crystal  symmetry  system  theory  remark  result  observed
Sn₆C₅Ge  P3m1, No. 156  at 2 GPa  revTPSS  -  density of states within about 0.4 eV of the Fermi level 0.153 states/eV per atom  -
ZrCo6Ge3Si3  P-6m2  +2.4% biaxial strain in the (0001) plane  r²SCAN  doubtful: the average over energy may be far from the value at the Fermi level itself, and can even change the other way  density of states within about 0.4 eV of the Fermi level 0.557 states/eV per atom  -
ScCo₆Ge₆  P6/mmm, No. 191  -  PBE  doubtful  density of states within about 0.4 eV of the Fermi level 0.733 states/eV per atom  -
HfV3Si8  Amm2  +1.5% uniaxial strain along [001]  PBEsol  -  density of states within about 0.4 eV of the Fermi level 0.541 states/eV per atom; energy relative to the unstrained cell 0.917 meV/atom; uniaxial stress, positive in tension 1.411 GPa  -
Hf₂ZrNbO₈  P-4m2, No. 115  +1% biaxial strain in the (110) plane  PBEsol  doubtful  density of states within about 0.4 eV of the Fermi level 0.259 states/eV per atom  -
RuCo₂NiSi₈  Cmmm, No. 65  -  LDA  -  density of states within about 0.4 eV of the Fermi level 0.334 states/eV per atom  -
HfTi6N7  I4/mmm  -1% biaxial strain in the (001) plane  PBEsol  -  density of states within about 0.4 eV of the Fermi level 0.394 states/eV per atom; energy relative to the unstrained cell 4.352 meV/atom; mean in-plane stress, positive in tension -7.547 GPa  -
GaAlNP  Cm, No. 8  -1.6% biaxial strain in the (001) plane  PBEsol  -  density of states within about 0.4 eV of the Fermi level 0.041 states/eV per atom; energy relative to the unstrained cell 4.998 meV/atom; mean in-plane stress, positive in tension -3.297 GPa  -
Be₃MnAu₃Li  R3, No. 146  -  PBEsol  -  density of states within about 0.4 eV of the Fermi level 0.270 states/eV per atom; largest spin moment on one atom 3.589 μB  -
Ti3Ta5C4  P3m1  -3% biaxial strain in the (0001) plane, other dimensions held  r²SCAN  -  density of states within about 0.4 eV of the Fermi level 0.551 states/eV per atom; energy relative to the unstrained cell 45.12 meV/atom; mean in-plane stress, positive in tension -19.12 GPa  -
Mo₃VS₈  Imm2, No. 44  +1% uniaxial strain along [001]  LDA  -  density of states within about 0.4 eV of the Fermi level 0.233 states/eV per atom; energy relative to the unstrained cell 1.159 meV/atom; uniaxial stress, positive in tension 2.211 GPa  -
WMoN₂  P3m1, No. 156  +2% biaxial strain in the (0001) plane  r²SCAN  -  density of states within about 0.4 eV of the Fermi level 0.368 states/eV per atom  -
Fe₃CoNi₈  Pmmm, No. 47  -  PBE  -  density of states within about 0.4 eV of the Fermi level 0.815 states/eV per atom; spin polarisation near the Fermi level -55.21 %; largest spin moment on one atom 2.817 μB  -
Ir5Sn7  I4mm  -4.5% biaxial strain in the (001) plane  WC  -  density of states within about 0.4 eV of the Fermi level 0.316 states/eV per atom  -
VMo3Ge4Si4  Imm2  -1.2% biaxial strain in the (001) plane  LDA  -  density of states within about 0.4 eV of the Fermi level 0.301 states/eV per atom  -
NbW3O8  Cmmm  +4.5% uniaxial strain along [001], other dimensions held  PBEsol  doubtful: the cells may differ in a second way, such as a distortion that only some of them made, so their differences needn't come from the stated change  density of states within about 0.4 eV of the Fermi level 0.413 states/eV per atom; energy relative to the unstrained cell 55.90 meV/atom; uniaxial stress, positive in tension 18.26 GPa  -
CuIn₂Al₃O₈  Cm, No. 8  -  LDA  -  density of states within about 0.4 eV of the Fermi level 0.101 states/eV per atom  -
LiMg₂Mn₃O₈  R3m, No. 160  at 15 GPa  PBEsol  -  density of states within about 0.4 eV of the Fermi level 0.191 states/eV per atom; spin polarisation near the Fermi level -97.60 %; largest spin moment on one atom 2.453 μB  -
MnSb₂Se₄  C2/m, No. 12  no spin  r²SCAN  -  density of states within about 0.4 eV of the Fermi level 0.952 states/eV per atom  -
TiTaNb₅N₇  I4mm, No. 107  at 2 GPa  PBE  -  density of states within about 0.4 eV of the Fermi level 0.447 states/eV per atom  -
Co8Si3Ge  Pm  -3% uniaxial strain along [010]  PBEsol  doubtful: the average over energy may be far from the value at the Fermi level itself, and can even change the other way  density of states within about 0.4 eV of the Fermi level 0.999 states/eV per atom  -
AuNi₃Sn₄  Pmma, No. 51  -  r²SCAN  -  density of states within about 0.4 eV of the Fermi level 0.462 states/eV per atom  -
Ti₃Ta₂Nb₃C₄  P3m1, No. 156  +1.2% biaxial strain in the (0001) plane  r²SCAN  -  density of states within about 0.4 eV of the Fermi level 0.657 states/eV per atom; energy relative to the unstrained cell 5.896 meV/atom; mean in-plane stress, positive in tension 5.566 GPa  -
HfRu5N6  P-6m2  -  PBEsol  -  density of states within about 0.4 eV of the Fermi level 0.496 states/eV per atom  -
Al₃B₅As₈  Pm, No. 6  -  PBEsol  -  density of states within about 0.4 eV of the Fermi level 0.237 states/eV per atom  -
TiIr3O8  P2/m  +3% uniaxial strain along [001]  PBEsol  -  density of states within about 0.4 eV of the Fermi level 0.399 states/eV per atom  -
Hf₈N₅  P-4m2, No. 115  +3.6% uniaxial strain along [001], other dimensions held  PBEsol  -  density of states within about 0.4 eV of the Fermi level 0.432 states/eV per atom; uniaxial stress, positive in tension 11.46 GPa  -
δ3-MoN  -  -  PBEsol  -  density of states within about 0.4 eV of the Fermi level 0.399 states/eV per atom  -
Ni7Al2Sn2  P-6m2  -  PBEsol  -  density of states within about 0.4 eV of the Fermi level 0.557 states/eV per atom  -
FeCr₂S₄  Fd-3m, No. 227  +2.4% uniaxial strain along [110]  r²SCAN  -  density of states within about 0.4 eV of the Fermi level 0.321 states/eV per atom; spin polarisation near the Fermi level 96.80 %; largest spin moment on one atom 3.084 μB  FeCr2S4 (Fd-3m): ordered moment 4.2 μB (for Fe, at 4.2 K, by neutron diffraction, on a powder)
W3SnS5Se3  P3m1  -  PBE+D3(BJ)  -  density of states within about 0.4 eV of the Fermi level 0.175 states/eV per atom  -
CaZrIr₆Si₄  P6/mmm, No. 191  -  PBEsol  -  density of states within about 0.4 eV of the Fermi level 0.355 states/eV per atom  -